VCr3Li3O8 (#12); PBE+U; energy of formation -2.40 eV/atom
GeSi2N4 (#6); DFT (PBE); theoretical smallest direct gap 3.556 eV
tetrabromogermane (#215), +4.5% (001) biaxial strain, out-of-plane dimension fixed; LAK (remark: doubtful); mean electron mass 0.60 m_e
HfZrNb2S8 (P2/m); DFT (PBE); volume 19.0 Å³/atom
ordered MgS0.5Se0.5 (#160); PBE+D3(BJ); volume 24.6 Å³/atom
WMoN (R3m); WC; density of states within about 0.2 eV of the Fermi level 0.547 states/eV per atom; mean Fermi velocity 4.046 10⁵ m/s
ordered Al0.25In0.75P (#215); DFT (PBEsol); shear modulus (Hill average) 34.74 GPa; Young's modulus (Hill average) 89.68 GPa; elastic constant C11 101.6 GPa; elastic constant C12 56.27 GPa; elastic constant C44 46.23 GPa
LiSbOTe (#160); SevenNet-l3i5 (machine-learned potential); lowest optical phonon at the zone centre (negative if imaginary) -149.2 cm⁻¹
MoSeTe (#187); PBE+D3(BJ); lowest optical phonon at the zone centre (negative if imaginary) 31.47 cm⁻¹
In3GaSe3S (P3m1), -0.5% biaxial strain in the (0001) plane; PBE+D3(BJ); strain normal to the (0001) plane 0.317 %
MoWS3Se (#156), (0001)-plane biaxial strain: +1.6%; PBE+D3(BJ); volume 18.4 Å³/atom
Ba2SrTi3O9 (Cmmm), at 20 GPa; GLLB-SC; mean electron mass 0.68 m_e
Heusler SnNiCu2; DFT (PBEsol); density of states within about 0.2 eV of the Fermi level 0.422 states/eV per atom; mean Fermi velocity 7.590 10⁵ m/s
orthorhombic InS (Pnnm), +3% shear strain between [100] and [001]; DFT (PBEsol); lowest optical phonon at the zone centre (negative if imaginary) 38.37 cm⁻¹
Hf2Zr4CN5 (P3m1); SevenNet-0 (machine-learned potential); volume 12.2 Å³/atom
Ag8Cu7Al (P3m1), +1.5% uniaxial strain along [11-20]; EAM (force field); volume 15.2 Å³/atom
SnInTa2S4 (#187), -1.5% [0001] uniaxial strain; DFT (PBEsol); lattice constant a 3.289 Å; lattice constant c 34.40 Å; density 7.457 g/cm³; mean distance to the nearest neighbour 2.524 Å; shortest distance from Sn to its first shell of neighbours 2.741 Å; longest distance from Sn to its first shell of neighbours 2.756 Å
InSbI6 (#146); PBE+D3(BJ); energy of formation -0.74 eV/atom
Co3Mn3AsP2 (#189); DFT (PBE); volume 11.9 Å³/atom
TiCu2MgO4 (#12), (100)-plane biaxial strain: +3%; DFT-LDA; theoretical band gap 0.95 eV
ordered In0.5Ga0.5S (#160); PBE+D3(BJ) (remark: without LO-TO splitting); top optical phonon 323 cm-1
GaNaK2As2 (#72); DFT (PBEsol) (remark: doubtful); hole mass (harmonic mean over directions) 0.350 m_e
AsCoO3 (#99), under 5 GPa pressure; r2SCAN meta-GGA; density of states within about 0.2 eV of the Fermi level 0.057 states/eV per atom
MgSn3O4, nanosheet, both in-plane lattice constants changed by +1.5%; TPSS (remark: doubtful); electron affinity 1.95 eV
ordered W0.5Mo0.5N (#25); DFT-LDA; bulk modulus 409 GPa
TiHfSe2Te2, nanosheet; DFT (PBEsol) (remark: doubtful); work function 4.93 eV
ordered Si0.5Ge0.5 (#186); Tersoff (force field) (remark: without LO-TO splitting); top optical phonon 506 cm-1; vs expt.: Si0.5Ge0.5 (diamond-type random alloy, Fd-3m): highest zone-centre phonon 490 cm⁻¹ (film, 300 K, Raman scattering)
AgCsO (#139), (001)-plane biaxial strain: +1%; DFT (PBE); volume 28.8 Å³/atom; vs expt.: unstrained AgCsO (I4/mmm): volume 26.96 Å³/atom (diffraction)
Zr2SSe3, sheet, on the lattice of Sn2SSe3; HSE06 hybrid DFT (remark: doubtful); ionization energy 6.23 eV
SrMnCO2 (Pmmm); DFT (PBE); density of states within about 0.4 eV of the Fermi level 0.328 states/eV per atom; largest spin moment on one atom 1.758 μB
Hg2Pb3S5 (#12); revTPSS (remark: doubtful: it includes the strain energy of another functional's geometry); energy of formation -0.32 eV/atom
NbZrHf2O8 (#38), shear strain of +4.5% between the [001] and [010] directions; LDA (VWN) (remark: doubtful); density of states within about 0.4 eV of the Fermi level 0.299 states/eV per atom